DFT results

FeSbTe in P21/c by HSE06 -> theoretical band gap 1.19 eV
Cs2HgSiTe4 in No. 121 by r2SCAN+rVV10 -> formation energy -0.68 eV per atom
hexagonal LaPO4, temperature: 1200 by PET-MAD, by classical dynamics at 300 K -> linear thermal expansion at 300 K in dynamics under a universal potential 5.1 10⁻⁶/K
RbKNiP2 in No. 63 by HSE06 -> theoretical least direct gap 2.02 eV
Na2EuO3 in No. 65 by r²SCAN -> magnetic moment 0.83 μB per atom
Ca2CdTeO6 in No. 14 by r2SCANh -> formation energy -2.19 eV per atom
BPO4 in No. 7 by r²SCAN -> volume 10.4 Å³ per atom; vs measured: BPO4 (P3121): volume 9.48 Å³/atom (diffraction)
NaYTeSe in P21/m by HSE06 -> volume 28.5 Å³ per atom
BeNiO3 in No. 160 by r2SCAN+rVV10 -> theoretical band gap 0.92 eV
cubic perovskite CsMgCl3 in Pm-3m by r2SCAN0 -> volume 25.9 Å³ per atom
La2NiO4 in No. 64 by GGA-PBE -> theoretical band gap 0.77 eV; vs measured: optical gap 4.0 eV (for charge-transfer excitations, at an unstated temperature)
MnCo2 in P4/mmm by r²SCAN -> magnetic moment 2.29 μB per atom
Ti2Co4TlIn in R-3m by r²SCAN -> formation energy -0.12 eV per atom
ZnPd2O4 in No. 141 by r²SCAN -> volume 11.7 Å³ per atom
CrN in No. 221 by GGA-PBE -> magnetic moment 0.00 μB per atom
CuBe2BS4 in No. 31 by HSE06 -> theoretical band gap 3.66 eV